Calculated properties

Q: What does r2SCAN+rVV10 give for (ClO2)PF6 (Cmm2)?
A: The atomic volume is 13 A^3/atom.

Q: What does r2SCAN+rVV10 give for ScC2O3 (P-1)?
A: The atomic volume is 12 A^3/atom.

Task: estimate the r2SCAN result for AlOsHfSc (F-43m).
Answer: atomic volume 18 A^3/atom

Q: What does rev-vdW-DF2 give for wulfenite (lead molybdate) (I41/a)?
A: The atomic volume is 15 A^3/atom.
In experiments on it, the volume is 14.88 Å³/atom (diffraction).

Q: What does r2SCAN give for zirconyl sulfate (I-4m2)?
A: The atomic volume is 13 A^3/atom.

Task: estimate the r2SCAN+rVV10 result for NaCs2As7 (P1).
Answer: atomic volume 32 A^3/atom
When NaCs2As7 (P21/c) is measured, the volume is 32.60 Å³/atom (200 K, diffraction).

Task: estimate the PBE result for LiSr2Mg3 (P63/mmc).
Answer: atomic volume 31 A^3/atom

Q: What does r2SCAN give for Sn2In5Ca (P4/mmm)?
A: The atomic volume is 26 A^3/atom.

Task: estimate the r2SCAN result for AlB2-type holmium diboride.
Answer: atomic volume 12 A^3/atom
Measurements on it find a volume of 11.85 Å³/atom (diffraction).

Task: estimate the r2SCAN result for zinc-blende indium phosphide.
Answer: atomic volume 26 A^3/atom
Measurements on it find a volume of 25.27 Å³/atom (diffraction).

Q: What does BEEF-vdW give for Ge2C (P42/ncm)?
A: The atomic volume is 17 A^3/atom.

Q: What does r2SCAN+rVV10 give for Sr4SbAsO (I4mm)?
A: The atomic volume is 29 A^3/atom.

Q: What does r2SCAN give for Nb2LiNaO6 (P-31c)?
A: The atomic volume is 12 A^3/atom.

Task: estimate the r2SCAN+rVV10 result for Li2InBr3 (Cmcm).
Answer: atomic volume 24 A^3/atom

Q: What does r2SCAN+rVV10 give for SrSbIF5 (P21/c)?
A: The atomic volume is 19 A^3/atom.

Q: What does r2SCAN+rVV10 give for GaZn2Te2Cl3 (C2)?
A: The atomic volume is 28 A^3/atom.

Task: estimate the r2SCAN result for ZnF3 (R-3c).
Answer: atomic volume 12 A^3/atom

Task: estimate the r2SCAN+D4 result for SiNCl (Pmmn).
Answer: atomic volume 14 A^3/atom

Q: What does r2SCAN give for dichromium boride (Fddd)?
A: The atomic volume is 9 A^3/atom.
When Cr2B (I4/mcm) is measured, the volume is 9.67 Å³/atom (diffraction).

Task: estimate the r2SCAN+D4 result for MoTaSe3Br (P3m1).
Answer: atomic volume 23 A^3/atom

Task: estimate the r2SCAN result for Ni2FeMn2 (I4/mmm).
Answer: atomic volume 12 A^3/atom

Q: What does r2SCAN give for FeRbH3 (P63/mmc)?
A: The atomic volume is 14 A^3/atom.

Task: estimate the r2SCAN result for TiHfSrBaO6 (P4mm).
Answer: atomic volume 13 A^3/atom

Q: What does r2SCAN+rVV10 give for CuFeS2 (P-4m2)?
A: The atomic volume is 18 A^3/atom.
Experimentally, it has a volume of 18.03 Å³/atom (diffraction).

Q: What does r2SCAN give for Ir4GeP (P4/mmm)?
A: The atomic volume is 15 A^3/atom.

Q: What does r2SCAN give for GeSi (P63mc)?
A: The atomic volume is 21 A^3/atom.

Task: estimate the r2SCAN result for Mo3MgS4 (P1).
Answer: atomic volume 18 A^3/atom

Q: What does r2SCAN+rVV10 give for Y2RuRhI (P63mc)?
A: The atomic volume is 26 A^3/atom.

Q: What does PBEsol give for YCI (C2/m)?
A: The atomic volume is 24 A^3/atom.
Experimentally, YCI (C2/m) has a volume of 24.03 Å³/atom (diffraction).

Q: What does optB86b-vdW give for HgTlF (P4mm)?
A: The atomic volume is 26 A^3/atom.

Q: What does r2SCAN give for MoNb2Ti3 (P3m1)?
A: The atomic volume is 17 A^3/atom.

Task: estimate the r2SCAN result for Rh3Re2Li (P-6m2).
Answer: atomic volume 14 A^3/atom